Simulation summary

Within r2SCAN, TeSe3O12 in P2 (sheared by +1.5% between the [001] and [010] axes) is found to have a static k value of 13.
InBPSb in R3m was studied in PBEsol (remark: doubtful), where its static k value equals 15.
Within PBEsol, KSe in P63/mmc (remark: doubtful) is found to have a static k value of 7.
Within r2SCAN, MgTa2O6 in P42/mnm (-1.5% biaxial strain in the (001) plane) is found to have a static k value of 30. As measured, unstrained MgTa2O6 (P42/mnm) has a static permittivity of 30.5 (powder, microwave dielectric measurement).